Simulation summary

SbBP2 (P-3m1) by rev-vdW-DF2 => lowest optical phonon frequency at Γ (imaginary shown as negative) -39.17 1/cm
PtPb (No. 194) by DFT (PBE) (remark: doubtful) => crystal density 14.40 g/cm^3
YNi2B2C (No. 139), +3% (110) biaxial strain by DFT (PBEsol) => lattice constant a 3.531 Å, c lattice constant 10.62 Å, crystal density 6.026 g/cm^3, mean nearest-neighbor separation 1.863 Å, shortest center-to-vertex distance in the Ni coordination polyhedron 2.104 Å, maximum first-shell bond length around nickel 2.104 Å; vs experiment: unstrained YNi2B2C (I4/mmm): a = 3.52 Å (approximate)
Al4TeSeS2 (No. 156), at 6 gigapascals by r2SCAN+D3(BJ) => lowest optical phonon frequency at Γ (imaginary shown as negative) 41.88 1/cm
TaMo2 (No. 139), using the WMo2 cell parameters by PW91 => N(E) within ~0.2 eV of EF 0.427 states/eV per atom
Ti3C2Sn MAX phase (No. 194) by PET-OMAD-S (machine-learned potential) => formation energy per atom -0.89 eV per atom
ordered W0.75Mo0.25S2 (No. 187) by CHGNet 0.3.0+D3(BJ) (machine-learned potential) => volume per atom 17.7 Å3/atom
MnP-type NiSi (Pnma), +1.6% biaxial strain in the (001) plane by DFT (LDA) => calculated band gap 0.00 eV; vs experiment: unstrained NiSi (Pnma): band gap 0 eV (a metal, no gap)
Ga2AsSb (Pmn21) by PET-OMat-S (machine-learned potential) (remark: without LO-TO splitting) => highest Γ-point phonon frequency 243 1/cm
half-Heusler YAuSn by DFT (PBEsol) (remark: doubtful: the gap is so narrow that the bands may be crossed or inverted) => calculated minimum direct band gap 1.037 eV
Mn2FeSi (No. 225) by DFT (PBE) (remark: not the ground state) => volume per atom 11.0 Å3/atom
KLiTa2O6 (No. 146) by mBJ => hole eff. mass (directional harmonic avg.) 1.918 mₑ
PbAl2TiO6 (No. 155) by TPSS (remark: doubtful: it includes the strain energy of another functional's geometry) => formation energy per atom -2.44 eV per atom
Y2AgGa (No. 123), at 3 gigapascals by DFT (PBEsol) => lowest optical phonon frequency at Γ (imaginary shown as negative) 102.9 1/cm
CoPtAl6 (No. 187) by PET-OMat-S (machine-learned potential) (remark: without LO-TO splitting) => highest Γ-point phonon frequency 399 1/cm
ordered Ga1.5Al0.5O3 (No. 8), -0.75% (010) biaxial strain by HSE06@PBE => calculated minimum direct band gap 4.707 eV; vs experiment: Ga1.5Al0.5O3 (alloy, monoclinic beta, C2/m): band gap 5.15 eV (film, XPS energy loss onset)